Simulation summary

BaSnCO (P3m1), same cell size and shape as PbSnCO | HSE06 | theoretical minimum direct band gap 1.617 eV
Cu2CdTiS4 (I-42m) | r2SCAN | theoretical minimum direct band gap 1.009 eV
MgScSe₂I (I4̄m2), applied [001]–[100] shear of +2.25% | LDA | theoretical minimum direct band gap 1.549 eV
Al₄Te₂SeS (P3m1) | HSE06@PBE | theoretical minimum direct band gap 1.953 eV
SnSi₅C₆ (R3), (0001) plane strained biaxially by +1.6% | HSE06@PBE | theoretical minimum direct band gap 3.771 eV
Li₃Bi (trilithium bismuthide) (Fm3̄m), at 2 GPa | HSE06+D3(BJ) | theoretical minimum direct band gap 2.056 eV
CuAu-ordered AlGaAs₂ | HSE06@PBE | theoretical minimum direct band gap 1.572 eV
2H-WTe2 (P63/mmc) | GW (G0W0@PBE) | theoretical minimum direct band gap 1.401 eV
Sn₂SiGeO₈ (Pmmm), (001) plane strained biaxially by -1% | PBEsol | theoretical minimum direct band gap 1.205 eV
Sn₉Si₇ (Cmm2), (001) plane strained biaxially by +1.6% | PBEsol (remark: doubtful: the gap is so narrow that the bands may be crossed or inverted) | theoretical minimum direct band gap 0.088 eV
CdHgSSe (P3m1), (0001) plane strained biaxially by -2% | B3LYP | theoretical minimum direct band gap 1.010 eV
YScInN₃ (Imm2), (001) plane strained biaxially by -2.4% | GW (G0W0@PBE) | theoretical minimum direct band gap 2.068 eV
Li2TaNbO6 (Amm2), +4.5% biaxial strain in the (100) plane, other dimensions held | r2SCAN | theoretical minimum direct band gap 3.906 eV
TiSSe (P3m1), on the lattice of HfSSe | HSE06 | theoretical minimum direct band gap 0.956 eV
Ga5ScN6 (R3) | r2SCAN | theoretical minimum direct band gap 2.636 eV
Hf₂SnGeO₈ (Immm) | HSE06@PBE | theoretical minimum direct band gap 3.838 eV
GaIn₃N₄ (P4̄3m) | r²SCAN0 | theoretical minimum direct band gap 1.927 eV
Zn3P2O8 (C2/c) | PBE | theoretical minimum direct band gap 3.458 eV
CdSnO₂ (P4mm), at 3 GPa | HSE06@PBE | theoretical minimum direct band gap 1.652 eV
Ca₂BiTaO₆ (I4/m), at 2 GPa | LDA | theoretical minimum direct band gap 2.305 eV
PbSnO₂ (P4mm), -2% strain applied along the [001] axis | PBE+D3(BJ) | theoretical minimum direct band gap 1.645 eV
high quartz (silicon(IV) oxide) | LDA | theoretical minimum direct band gap 5.793 eV [measured: SiO2 (P42/mnm): optical gap 8.75 eV (single crystal, 290 K, optical absorption threshold)]
β-trisilicon tetranitride (P6₃/m), initial structure: P63/m | B3LYP | theoretical minimum direct band gap 6.577 eV [measured: Si3N4 (cubic spinel, Fd-3m): band gap 4.8 eV (powder, soft X-ray absorption and emission spectroscopy)]
Ga₃Al₃AsP₅ (P1) | HSE06@PBE | theoretical minimum direct band gap 2.321 eV
YAl7N8 (P4/mmm) | PBEsol | theoretical minimum direct band gap 0.325 eV
rhombohedral silver bismuth diselenide (R3̄m) | revPBE+D3(BJ) (remark: doubtful: the gap is so narrow that the bands may be crossed or inverted) | theoretical minimum direct band gap 0.809 eV
Hg₁₁Ga₄P₄Cl₁₆ (C2/m), +2% strain applied along the [001] axis | r²SCAN+D4 | theoretical minimum direct band gap 2.734 eV
MoSeTe, sheet | HSE06 | theoretical minimum direct band gap 1.755 eV
In₂Ga₂P₃As (Cm), same cell size and shape as In₂Ga₂P₃Sb | HSE06+D4 | theoretical minimum direct band gap 1.079 eV
InI₃ (indium triiodide), 2D sheet | PBE0@PBE | theoretical minimum direct band gap 3.625 eV
4H-stannic sulfide (P6₃mc) | GW (G0W0@PBE) | theoretical minimum direct band gap 2.426 eV [measured: SnS2 (CdI2 type (C6), P-3m1): smallest direct gap 2.88 eV (direct transition, optical absorption)]
MgSeO (R3) | r2SCAN | theoretical minimum direct band gap 1.847 eV